{"formula": "γ-tin difluoride", "case": "+2% biaxial strain in the (001) plane, other dimensions held", "xc": "PBE0@PBE", "computed band gap [eV]": 4.79}
{"formula": "zinc monoselenide", "sg": "#186", "case": "on the lattice of ZnS", "xc": "GW (G0W0 from PBE)", "computed band gap [eV]": 3.20, "experimental value": "unstrained ZnSe (wurtzite, P63mc): band gap 2.8 eV (0 K, direct)"}
{"formula": "SnSi5C6", "sg": "Cm", "xc": "PBE", "computed band gap [eV]": 2.11}
{"formula": "cubic BaTiO3", "sg": "Pm-3m", "case": "-2.4% biaxial strain in the (001) plane", "xc": "GW (G0W0 from PBEsol)", "computed band gap [eV]": 3.21, "experimental value": "unstrained BaTiO3 (Pm-3m): band gap 3.41 eV (thermal gap from high-temperature equilibrium conductivity (above 600 C), conductivity minimum vs PO2)"}
{"formula": "ordered Ta0.5Nb0.5W", "sg": "#10", "case": "+2% biaxial strain in the (001) plane, other dimensions held", "xc": "PBE", "computed band gap [eV]": 0.00}
{"formula": "InAuO", "sg": "#111", "xc": "r2SCAN", "computed band gap [eV]": 0.00}
{"formula": "Li4AgF5", "sg": "#139", "xc": "PBE", "computed band gap [eV]": 0.50}
{"formula": "WCrSi4", "sg": "Cmmm", "case": "+0.8% biaxial strain in the (001) plane", "xc": "BLYP", "computed band gap [eV]": 0.00}
{"formula": "YScAl2N4", "sg": "#10", "case": "-0.5% biaxial strain in the (001) plane", "xc": "HSEsol", "remark": "doubtful: the k-points may have missed a band edge, or a crossing of bands", "computed band gap [eV]": 1.65}
{"formula": "ordered Hf0.5Ti0.5O2", "sg": "#109", "xc": "PBEsol", "computed band gap [eV]": 2.32, "experimental value": "Hf0.5Ti0.5O2 (orthorhombic, Pbcn): optical gap 3.42 eV (film, annealed, indirect allowed transition, XPS Hf:Ti 0.38:0.62, optical absorption)"}
{"formula": "columbite-type tin(IV) oxide", "xc": "HSE06@PBE", "computed band gap [eV]": 3.00, "experimental value": "SnO2 (Pbcn): band gap 3.74 eV (film, optical transmission)"}
{"formula": "In2GaBAs4", "sg": "#82", "case": "+1% biaxial strain in the (100) plane", "xc": "HSE06@PBE", "computed band gap [eV]": 0.99}